| Crystal | Symmetry | System | Method | Remark | Result | measured |
|---|---|---|---|---|---|---|
| spinel CdIn₂Se₄ | - | - | DFT-HSE06 | doubtful: the step to a band edge, which was taken from another method's bands, may not hold here | calculated VBM–CBM gap 0.91 eV | CdIn2Se4 (α, P-42m): band gap 1.61 eV (83 K, indirect, photoconductivity) |
| CsVO₂ | P4/mmm, no. 123 | - | SCAN | not the ground state | net magnetization 0.71 μB per atom | - |
| Mo2SSe3 | P-3m1 | +0.75% biaxial strain in the (0001) plane | r2SCAN+D3(BJ) | - | hole eff. mass (directional harmonic avg.) 0.928 m0 | - |
| 3R-CaSi₂ | - | +2.4% biaxial strain in the (0001) plane, other dimensions held | DFT-PBE | without LO-TO splitting | ω_max(Γ) 379 cm⁻¹ | unstrained CaSi2 (layered Zintl phase, R-3m): highest zone-centre phonon 415 cm⁻¹ (powder, Raman spectroscopy) |
| LiZnP | F-43m, no. 216 | +1% uniaxial strain along [001] | DFT (LDA) | - | atomic volume 14.9 Å³ per atom | unstrained LiZnP (F-43m): volume 16.08 Å³/atom (diffraction) |
| SnSi₆C₃ | Cm, no. 8 | at 6 GPa | DFT-PBEsol | - | maximum distance from C to its first-shell neighbors 1.905 angstrom; volumetric change -4.133 % | - |
| rutile NiF₂ | P4₂/mnm, no. 136 | - | DFT-PBE | not the ground state | atomic volume 11.6 Å³ per atom | volume 11.11 Å³/atom (diffraction) |
| Ga₂AlAs₃ | I-4m2, no. 119 | +3% uniaxial strain along [110] | DFT-PBE | - | a-axis length 4.111 angstrom; unit-cell parameter c 17.03 angstrom; density ρ 4.516 g/cc; average nearest-neighbor distance ⟨dNN⟩ 2.495 angstrom; shortest Al nearest-neighbour distance 2.491 angstrom; maximum distance from Al to its first-shell neighbors 2.491 angstrom | - |
| Y₄Sb₂Te₃ | P-43m, no. 215 | - | DFT-HSE06 | - | calculated Eg (direct) 0.468 eV | - |
| hexagonal LiO | - | +1.6% uniaxial strain along [11-20] | DFT-PBEsol | - | atomic volume 8.3 Å³ per atom | unstrained LiO (P63/mmc): volume 8.47 Å³/atom (diffraction) |
| NbTa₃P₄ | Pm, no. 6 | -1.2% uniaxial strain along [100] | DFT-PBE | - | maximum distance from Nb to its first-shell neighbors 2.695 angstrom; avg. transverse strain εT 0.353 % | - |
| HfZr₃O₈ | C2/m, no. 12 | -4.5% uniaxial strain along [010] | PBE0@PBE | - | calculated VBM–CBM gap 6.19 eV | - |
| orthorhombic perovskite CaCrO₃ | - | - | DFT-r2SCAN | - | maximum local spin moment 2.080 μB | ordered moment 1.2 μB (for Cr, at a low temperature, by neutron diffraction, on a powder) |
| Si2GeO6 | C2 | -1% biaxial strain in the (001) plane | rigid-ion Morse (force field) | - | atomic volume 13.5 Å³ per atom | - |
| VReS₃Se | P3m1, no. 156 | - | DFT (LDA) | - | D(E) averaged from about 0.2 eV below to about 0.2 eV above EF 0.956 states/eV per atom; maximum local spin moment 0.052 μB | - |
| Cu₂NiPbS₄ | I-4, no. 82 | - | DFT-PBEsol | - | elastic constant C33 83.48 GPa; elastic constant C44 18.90 GPa; Poisson's ratio νH in the Hill approximation 0.410; polycrystalline longitudinal sound velocity 4.188 km s⁻¹; aggregate shear-wave velocity VS 1.638 km s⁻¹; θD from elastic constants 205.8 K | - |
| ZrTa₅C₆ | P-3m1, no. 164 | -2% biaxial strain in the (0001) plane | DFT-PBEsol | - | D(E) averaged from about 0.4 eV below to about 0.4 eV above EF 0.296 states/eV per atom | - |
| HfTa₂C₃ | Immm, no. 71 | - | DFT (LDA) | - | lowest zone-center optical phonon frequency (negative if imaginary) 133.7 cm⁻¹ | - |
| GeSiS₄ | I-4, no. 82 | +3% uniaxial strain along [001] | DFT-PBE | - | ΔE vs. the undeformed cell 1.424 meV per atom; σ_uniaxial (tensile > 0) 0.626 GPa | - |
| Pb₃Ti₂SnO₉ | P4/mmm, no. 123 | - | DFT-r2SCAN | - | calculated Eg (direct) 2.113 eV | - |
| NiFe2 | C2/m | - | PET-OMat-S (machine-learned potential) | doubtful: it relaxed to a cell whose proportions differ from the given one's by over 8% | incompressibility 160 GPa | NiFe2 (alloy, Fm-3m): bulk modulus 101.6 GPa (298 K, adiabatic) |
| Ge2NCl | - | sheet | DFT-PBE | - | a-axis length 3.349 angstrom; b lattice parameter 5.185 angstrom; average nearest-neighbor distance ⟨dNN⟩ 2.136 angstrom; thickness excluding van der Waals radii 6.480 angstrom; shortest Cl nearest-neighbour distance 2.495 angstrom; maximum distance from Cl to its first-shell neighbors 2.495 angstrom | - |
| HfZr₂CN₂ | P3m1, no. 156 | +2.4% uniaxial strain along [0001] | DFT-PBEsol | - | calculated VBM–CBM gap 0.00 eV | - |
| Pt₄Ni₄Ge₃Sn₅ | Pm, no. 6 | - | DFT-PBE | - | D(E) averaged from about 0.4 eV below to about 0.4 eV above EF 0.440 states/eV per atom | - |